At the PBE0 level, Y7AuO12 (P1, No. 1) (close pair) shows a calculated widest band gap in the vicinity of the Fermi level of 4.123 eV and a calculated occupied-unoccupied gap of 4.123 eV.
At the HSE level, the point defect N_{Se} in a sheet of SbSeCl (1 in 10) shows a calculated widest band gap in the vicinity of the Fermi level of 1.552 eV and a maximum site-projected spin moment of 0.071 Bohr magnetons.
According to r²SCAN, Mg2Ga3AlO8 (R3m, No. 160) has a calculated widest band gap in the vicinity of the Fermi level of 3.990 eV and a calculated occupied-unoccupied gap of 3.990 eV.
According to HSE, Co substituting for Cu in Na5CuO2S (P4/mmm) (1 in 4) has a calculated widest band gap in the vicinity of the Fermi level of 2.690 eV, a calculated occupied-unoccupied gap of 2.690 eV, a net spin magnetization integrated over the cell of 2 Bohr magnetons and a maximum site-projected spin moment of 1.959 Bohr magnetons.
At the DD-r2SCANH level, a neutral Tl vacancy in TlBi2Cl7 (P-1) (40-atom cell) shows a calculated widest band gap in the vicinity of the Fermi level of 2.531 eV, a calculated occupied-unoccupied gap of 1.918 eV, a net spin magnetization integrated over the cell of 1 Bohr magnetons and a maximum site-projected spin moment of 0.320 Bohr magnetons.
At the HSE level, the point defect Te_{Br} in ScBi2S4Br (C2/m, No. 12) (1 in 6) shows a calculated widest band gap in the vicinity of the Fermi level of 1.114 eV, a calculated occupied-unoccupied gap of 1.114 eV, a net spin magnetization integrated over the cell of 1 Bohr magnetons and a maximum site-projected spin moment of 0.714 Bohr magnetons.
According to r2SCAN0, HfPtS2Se2 (P3m1, No. 156) has a calculated widest band gap in the vicinity of the Fermi level of 1.795 eV and a calculated occupied-unoccupied gap of 1.795 eV.
At the r2SCANh level, rock-salt ScN (Fm-3m) shows a calculated widest band gap in the vicinity of the Fermi level of 0.909 eV and a calculated occupied-unoccupied gap of 0.909 eV. As measured, it has a band gap of 0.9 eV.
According to DD-PBE0, the point defect S_{O} (4-fold site) in TiTa3O6 (R-3, No. 148) (1 in 24) has a calculated widest band gap in the vicinity of the Fermi level of 0.984 eV and a calculated occupied-unoccupied gap of 0.984 eV.
According to HSE, P substituting for N (site 3 of 4) in ScInAl6N8 (C2/m) (6.25% P) has a calculated widest band gap in the vicinity of the Fermi level of 1.962 eV and a calculated occupied-unoccupied gap of 1.962 eV.
According to HSE, Rb4AuI2Cl (P2/m) has a calculated widest band gap in the vicinity of the Fermi level of 3.897 eV and a calculated occupied-unoccupied gap of 3.897 eV.
At the r2SCAN+D3(BJ)-ATM level, the point defect N_{O} (site 2 of 3) in LiTaO3 (P-1, No. 2) (1 in 18) shows a calculated widest band gap in the vicinity of the Fermi level of 2.931 eV and a calculated occupied-unoccupied gap of 1.339 eV. Measurements on undoped LiTaO3 (R3c) find a band gap of 4.53 eV (powder, diffuse reflectance).
At the HSE level, the point defect Co_{Ni} (site 1 of 2) in CsNiF3 (R3m, No. 160) (1 in 6) shows a calculated widest band gap in the vicinity of the Fermi level of 4.874 eV, a calculated occupied-unoccupied gap of 4.874 eV, a net spin magnetization integrated over the cell of 5 Bohr magnetons and a maximum site-projected spin moment of 2.719 Bohr magnetons.
At the DD-r2SCANH level, the point defect S_{Br}⁰ in NaSO2Br (P2_1/m, No. 11) (30-atom cell) (remark: doubtful) shows a calculated widest band gap in the vicinity of the Fermi level of 3.114 eV.
According to HSE, the point defect V_{S}⁰ (site 1 of 3) in a sheet of Hf2S3Te (36-atom cell) has a calculated widest band gap in the vicinity of the Fermi level of 0.699 eV and a calculated occupied-unoccupied gap of 0.000 eV.
At the DFT-LDA level, the point defect V_{Hf}⁰ in a sheet of HfPtSe2Te2 (36-atom cell) shows a calculated widest band gap in the vicinity of the Fermi level of 0.265 eV and a calculated occupied-unoccupied gap of 0.000 eV.
According to HSE, the point defect V_{Pb}⁰ (site 2 of 2) in MgPb4S5 (Immm, No. 71) (30-atom cell) has a calculated widest band gap in the vicinity of the Fermi level of 1.200 eV and a calculated occupied-unoccupied gap of 0.000 eV.
At the optPBE-vdW level, P substituting for Se (site 1 of 2) in FrCrSe2 (R3m) (1 in 14) shows a calculated widest band gap in the vicinity of the Fermi level of 0.412 eV and a calculated occupied-unoccupied gap of 0.291 eV.
At the HSE level, As substituting for Te (next to 4 Ge and 2 Sn) in Sn3Ge3Se4Te2 (Cm) (1 in 6) shows a calculated widest band gap in the vicinity of the Fermi level of 0.227 eV and a calculated occupied-unoccupied gap of 0.000 eV.
At the HISS level, Fr2ZnTe2 (C2/c, No. 15) shows a calculated widest band gap in the vicinity of the Fermi level of 2.768 eV and a calculated occupied-unoccupied gap of 2.768 eV.
According to HSE, the point defect Cs_{Rb} in RbKAuSb (P2_1/m, No. 11) (1 in 8) has a calculated widest band gap in the vicinity of the Fermi level of 1.426 eV and a calculated occupied-unoccupied gap of 1.426 eV.
According to r2SCAN+D3(BJ), the point defect Nb_{W} (next to 6 S) in WSSe (P-6m2, No. 187) (1 in 8) has a calculated widest band gap in the vicinity of the Fermi level of 0.850 eV and a calculated occupied-unoccupied gap of 0.000 eV. Experiment gives WSSe (P3m1) an optical gap of 1.89 eV (film, 1 layer, 4 K, reflectance contrast and photoluminescence).
According to PBE0, the point defect Li_{i}⁰ in Cs2SrMnBr6 (P-3m1, No. 164) (30-atom cell) has a calculated widest band gap in the vicinity of the Fermi level of 2.512 eV, a calculated occupied-unoccupied gap of 1.923 eV, a net spin magnetization integrated over the cell of 14 Bohr magnetons and a maximum site-projected spin moment of 4.564 Bohr magnetons.
At the HSE level, the point defect O_{i}⁰ in SrGeN2 (P2_1/c, No. 14) (32-atom cell) shows a calculated widest band gap in the vicinity of the Fermi level of 3.769 eV and a calculated occupied-unoccupied gap of 3.769 eV.